crystal  symmetry  case  theory  remark  result  expt.
chlorargyrite (AgCl)  -  (001) facet, thickness t = 16.3 Å  PBE0@PBE  -  electron affinity 3.81 eV  AgCl (Fm-3m): electron affinity = 3 eV
RbAu4In2  I4/mcm  substitutional Cs impurity at the Rb site (Cs_Rb), 1 out of 4  PBEsol  -  density of states within about 0.4 eV of the Fermi level 0.331 states/eV per atom  -
InAlAsBi  Pm  neutral native As interstitial (As_i), 32-atom supercell, referenced to the pure elements  PBE  -  defect formation energy 1.11 eV  -
(001) TiAl2 surface  I41/amd  thickness t = 18.1 Å  PBEsol  -  work function 4.32 eV  -
In2Ga5P7  R3m  -  PET-OMat-S (machine-learned potential)  -  shear modulus (Hill average) 41.29 GPa; Young's modulus (Hill average) 103.4 GPa; elastic constant C11 128.7 GPa; elastic constant C12 40.72 GPa; elastic constant C13 34.79 GPa; elastic constant C33 148.3 GPa  -
ε-FeSi-type NiSi  -  substitutional Al impurity at the Ni site (Al_Ni), doped with 12.5% aluminum  r2SCAN  -  lattice constant a 4.565 Å; mean distance from the doped site to its 7 nearest neighbours 2.601 Å; change in volume per atom 6.460 %  -
cubic perovskite BaSnO3  -  -  PBE  -  bulk modulus 128 GPa  bulk modulus = 176 GPa (cubic perovskite, powder, 300 K, high-pressure synchrotron x-ray diffraction)
(110) fcc Cu surface  -  thickness t = 5.1 Å  EAM (force field)  -  surface energy 1.47 J/m2  Cu (Fm-3m): mean surface energy = 1.72 J/m² (polycrystal)
BeAgGaS3  P-1  (100) surface, 4.9 Å film  LDA  -  work function 5.39 eV  -
Hf2ZrS6  C2/m  -  LDA  -  hole mass (harmonic mean over directions) 0.613 m_e  -
Ruddlesden–Popper Sr3Ti2O7  -  neutral vacancy on the Sr sublattice (V_Sr) (12-fold site), calculated in a cell of 24 atoms  PBEsol+U  doubtful: the moment doesn't fit the electron count, so bands are partly filled on this k-mesh  net spin moment of the cell 1.711 μB; largest spin moment on one atom 0.367 μB  -
Mg2SnBr6  C2/m  atomically thin sheet, 2 ML  PBE+D3(BJ)  -  cleavage energy 0.19 J/m2  -
In6P5As  C222  substitutional Zn impurity at the In site (Zn_In) (next to 1 As and 3 P), 1 out of 12  PBEsol  doubtful: it includes the strain energy of another functional's geometry  substitution energy 0.59 eV  -
Al2SeS  R3m  neutral vacancy on the Al sublattice (V_Al) (next to 1 Al and 3 Se), calculated in a cell of 28 atoms  PBE+D3(BJ)  doubtful: the moment doesn't fit the electron count, so bands are partly filled on this k-mesh  net spin moment of the cell 0.582 μB; largest spin moment on one atom 0.021 μB  -
Ge2SnSiO8  P1  -  RPBE+D3  doubtful: it includes the strain energy of another functional's geometry  energy of formation -1.70 eV/atom  -
TaW3S8  P-6m2  substitutional Sb impurity at the S site (Sb_S) (site 1 of 4), doped with 4.17% antimony  LDA  doubtful  density of states within about 0.4 eV of the Fermi level 0.290 states/eV per atom  -
B11 ZrAg  P4/nmm  (001) surface, 19.6 Å film  r2SCAN+rVV10  -  work function 4.13 eV  -
fluorite-type CoSi2  Fm-3m  substitutional Al impurity at the Co site (Al_Co), 1 out of 8  PET-OMat-S (machine-learned potential)  -  substitution energy 2.57 eV  -
(010) 1T'-TaTe2 surface  C2/m  thickness t = 3.6 Å  PBE  doubtful  density of states within about 0.4 eV of the Fermi level 0.669 states/eV per atom  -
TaMoAs2I2  Cm  atomically thin sheet, 2 ML  PBE+D3(BJ)  -  density of states within about 0.2 eV of the Fermi level 0.414 states/eV per atom  -
4H-CdI2  P63mc  atomically thin sheet, 3 ML  r2SCAN+D3(BJ)  -  mean electron mass 0.45 m_e  -
(110) monoclinic Cr3Se4 surface  -  thickness t = 7.0 Å  PBE  -  work function 4.84 eV  -
K2Na2SiGeAs4  C2  -  LDA  doubtful: it includes the strain energy of another functional's geometry  energy of mixing from KNaGeAs2 and KNaSiAs2 in the Ima2 structure 0.782 meV/atom  -
RhSn  P213  -  PBE  doubtful  density of states within about 0.2 eV of the Fermi level 0.243 states/eV per atom  -
Fe3Ni  Fm-3m  -  PBEsol  -  lattice constant a 5.620 Å  -
SnPtS4  Imma  neutral O interstitial, 24-atom cell, from the pure elements  vdW-DF-C09  -  defect formation energy -0.91 eV  -
InGaN2  Cm  -  GFN1-xTB (tight binding)  -  volume 14.9 Å³/atom  -
Ni5Te8  P-3m1  -  LAK  -  density of states within about 0.4 eV of the Fermi level 0.575 states/eV per atom  -
(001) rocksalt TiN surface  -  thickness t = 8.5 Å  PBEsol  -  density of states within about 0.2 eV of the Fermi level 0.531 states/eV per atom  -
(010) HfTiN surface  Cmmm  thickness t = 11.2 Å  PBEsol  -  surface energy 2.85 J/m2  -
PdTeSe  C2/m  -  PBE  -  energy of formation -0.31 eV/atom  -
TaW3S6Te2  P3m1  substitutional Sb impurity at the Te site (Sb_Te) (next to 3 W), doped with 25% antimony  vdW-DF  doubtful  density of states within about 0.4 eV of the Fermi level 0.314 states/eV per atom  -